With revPBE+SOC, we obtain for cubic K2TeCl6 an atomic volume of 35.0 Å^3/atom. Measurements on K2TeCl6 (Fm-3m) find a volume of 28.96 Å³/atom (diffraction).

With PBEsol, we obtain for Sc3Al2InN6 [P-1, triclinic] (P-1 order with 36% unlike pairs) a formation energy per atom of -1.37 eV/atom.

Calculations on ordered PbS0.25Se0.75 [Pmm2, orthorhombic] with r2SCAN+rVV10 (remark: doubtful) yield an electron effective mass of 0.17 m_e.

With MACE-MPA-0 (machine-learned potential), we obtain for hcp Sc (remark: without LO-TO splitting) a highest phonon wavenumber at q = 0 (without LO–TO splitting) of 224 cm-1. Experimentally, Sc (P63/mmc) has a highest zone-centre phonon of 230.5 cm⁻¹ (inelastic neutron scattering).

Calculations on SrNb2O6 [P4/mmm] (+1.5% biaxial strain in the (001) plane) with PBEsol yield a calculated direct band gap of 2.107 eV. In experiments on unstrained SrNb2O6 (P21/c), the band gap is 4.18 eV (powder, UV-vis diffuse reflectance absorption edge).

With AM05, we obtain for NaLiNb2O6 [R3] a calculated direct band gap of 3.186 eV.

With PBE0, we obtain for ordered Sr0.5Ca0.5F2 [P4/nmm, tetragonal] a calculated direct band gap of 9.954 eV.

Calculations on smithsonite (ZnCO3) with r2SCAN+D3(BJ)-ATM (remark: without LO-TO splitting) yield a highest phonon wavenumber at q = 0 (without LO–TO splitting) of 1420 cm-1. Measurements on ZnCO3 (R-3c) find a highest zone-centre phonon of 1408 cm⁻¹ (powder, Raman).

Calculations on FeSb3 [Im-3] with r2SCAN yield a calculated energy band gap of 0.00 eV. Measurements on FeSb3 (skutterudite, Im-3) find a band gap of 0.02 eV (approximate, from transport; annealed multilayer film, electrical transport).

Calculations on VHf2NbO8 [Cmm2, orthorhombic] with TPSS (remark: doubtful: it includes the strain energy of another functional's geometry) yield a formation energy per atom of -2.97 eV/atom.

Calculations on Hf2TiWSi8 [C222, orthorhombic] (+2.25% shear strain between [001] and [100]) with r2SCAN yield a density of states within about 0.4 eV of the Fermi energy of 0.285 states/eV per atom.

With r2SCAN, we obtain for ordered CdS0.5Te0.5 [P3m1, trigonal] (+3% biaxial strain in the (0001) plane, other dimensions held) a calculated direct band gap of 0.501 eV.

With PBEsol, we obtain for ordered AlTa0.5Nb0.5O4 [P2, monoclinic] an atomic volume of 10.0 Å^3/atom.

Calculations on MoCrS4 [P-6m2, hexagonal] (+1.2% biaxial strain in the (0001) plane) with PBE+D3(BJ) yield an atomic volume of 16.8 Å^3/atom.

With SevenNet-l3i5+D3(BJ) (machine-learned potential), we obtain for HfTiI8 [P2] a bulk modulus B of 13 GPa.

Calculations on MgSc2S4 [Fd-3m, cubic] (started as Fd-3m) with PBEsol yield a formation energy per atom of -1.84 eV/atom.

Calculations on Ca2BiTaO6 [P21/c] (at 8 GPa) with PBEsol yield an a of 8.411 angstrom, a b lattice parameter of 5.341 angstrom, a unit cell dimension c of 5.756 angstrom, a density ρ of 7.271 g/cm³, a mean NN distance of 2.075 angstrom and a distance from bismuth to the closest atom in its first coordination shell of 2.205 angstrom.

With optB88-vdW, we obtain for W3ReS5Se3 [P3m1, trigonal] an atomic volume of 19.5 Å^3/atom.

With PBEsol0, we obtain for Al4As3Sb [Pmm2] (-2.4% biaxial strain in the (100) plane) a calculated energy band gap of 2.17 eV.

Calculations on BeZnSe2 [P3m1] (+3% shear strain between [0001] and [11-20]) with PBE (remark: without LO-TO splitting) yield a highest phonon wavenumber at q = 0 (without LO–TO splitting) of 492 cm-1.

With MACE-MPA-0 (machine-learned potential), we obtain for CsLiBi2O6 [R3] (remark: without LO-TO splitting) a highest phonon wavenumber at q = 0 (without LO–TO splitting) of 557 cm-1.

Calculations on B2NP [Cm] with PBE yield an atomic volume of 9.0 Å^3/atom.

Calculations on Mn2TlP3 [P-6m2] (at 9 GPa) with PET-OMat-S (machine-learned potential) yield an atomic volume of 14.9 Å^3/atom.

With PBEsol, we obtain for PdNi2 [P-3m1, trigonal] (-1% uniaxial strain along [0001]) an a of 2.607 angstrom, a unit cell dimension c of 6.105 angstrom, a density ρ of 10.34 g/cm³, a mean NN distance of 2.468 angstrom, a distance from palladium to the closest atom in its first coordination shell of 2.596 angstrom and a d_max from Pd to its first coordination shell of 2.607 angstrom.

Calculations on IrCo2Al [P4/mmm, tetragonal] with SevenNet-0 (machine-learned potential) (remark: doubtful: it relaxed to a cell whose proportions differ from the given one's by over 8%) yield a bulk modulus B of 244 GPa.

With PBE, we obtain for Ag4CuNiSn2 [Pmm2, orthorhombic] an a of 4.653 angstrom, a b lattice parameter of 5.708 angstrom, a unit cell dimension c of 5.278 angstrom, a density ρ of 9.372 g/cm³ and a mean NN distance of 2.817 angstrom.

With PBEsol, we obtain for Sn2ZrPbO6 [P4/mmm] an atomic volume of 14.7 Å^3/atom.

With HSEsol, we obtain for an isolated sheet of HfZrSeS3O2 (+2% biaxial strain in its plane) (remark: doubtful) an EA of 3.64 eV.

With r2SCAN+SOC, we obtain for TiW2N3 [I4/mmm, tetragonal] a formation energy per atom of -0.56 eV/atom.

With PBEsol, we obtain for Bi3SbSe3Te3 [Cm, monoclinic] a formation energy per atom of -0.26 eV/atom.

Calculations on PbSrHf2O6 [Pmm2, orthorhombic] with PBE (remark: doubtful) yield an electron effective mass of 1.08 m_e.

Calculations on an isolated sheet of ordered W0.5Mo0.5S2 (-1% uniaxial strain in its plane, at right angles to a shortest lattice vector) with r2SCAN yield an electron effective mass of 0.39 m_e.